First-principles data

formula  symmetry  measured  theory  volume [Å³ per atom]
Co15 Mn2 Th2  R3̄m  -  r2SCAN  13.2
Au1 Cd1  P6/mmm  Au1 Cd1 (Pm-3m): volume 18.30 Å³/atom (diffraction)  r2SCAN  22.1
As1 Co1 Sb1  P2₁/c  -  PBE  17.9
LiInSnF6  Pc  -  r2SCAN  15.3
Dy1 K1 Pt4  F4̄3m  -  PBE  19.3
Dy1 Pt2 Si1  Pnma  -  PBE  17.7
Mg3B2N4  Ccce  -  r2SCAN  14.4
K3 O4 Ru1  P1̄  -  r2SCAN  17.1